Computed values

GGA-PBEsol gives Cu2AuSn (space group #123) a lattice parameter a of 4.046 Å, a lattice constant c of 3.764 Å, a crystallographic density Dx of 11.93 g/cm^3 and a mean distance to the closest neighbouring atom of 2.763 Å. GGA-PBEsol gives Mg2Pb3Se3S2 (space group #44) (+0.75% uniaxial strain along [100]) an atomic volume of 24.4 Å³/atom. vdW-DF-cx gives MgVCo4Ga2 (space group #123) (remark: doubtful: it includes the strain energy of another functional's geometry) a heat of formation of -0.28 eV per atom. GGA-PBEsol predicts that In6WO12 (space group #148) (+2.4% biaxial strain in the (10-10) plane, other dimensions held) has a calculated lowest direct band-gap energy E_dir of 1.784 eV. r2SCAN meta-GGA gives Pt5Cu2Al7 (space group Cmmm) a density of states within about 0.4 eV of the Fermi energy of 0.229 states/eV per atom. HSEsol predicts that Co6SnTeSe (space group #107) (no spin) (remark: doubtful: it includes the strain energy of another functional's geometry) has a ΔE vs. the FM-initialized calculation of 499.6 meV per Co atom. mBEEF predicts that LaMnSbO6 (space group #149) (+1% biaxial strain in the (0001) plane) has a max. atomic spin moment ms of 2.816 μB. r2SCANh gives Zn2HgTe3 (space group #1) a calculated lowest direct band-gap energy E_dir of 1.091 eV. HSE06 hybrid DFT gives Ta3Mo2CN4 (space group #156) an atomic volume of 10.4 Å³/atom. DFT-LDA predicts that ordered Hg0.8Zn0.2Se0.4Te0.6 (space group #160) has an atomic volume of 30.8 Å³/atom. GGA-PBEsol gives GeO2 (space group #14) an atomic volume of 17.6 Å³/atom. Measurements on GeO2 (P42/mnm) find a volume of 9.21 Å³/atom (diffraction). SevenNet-0 (machine-learned potential) predicts that AsSO (space group #139) has a lowest zone-centre optic mode frequency (negative when imaginary) of -219.7 cm^-1. HSE06 hybrid DFT predicts that Ga2SiSe (space group #122) has an atomic volume of 23.2 Å³/atom. SCAN predicts that PbCdZn2Se4 (space group #156) has an atomic volume of 27.5 Å³/atom. r2SCAN meta-GGA predicts that In2Se (space group #12) (at 4 GPa) has a density of states within about 0.2 eV of the Fermi energy of 0.169 states/eV per atom and an enthalpy relative to the Pnnm phase of -77.22 meV per atom. GAM gives VGe2 (space group P6222) (+3.6% biaxial strain in the (11-20) plane) an atomic volume of 14.9 Å³/atom.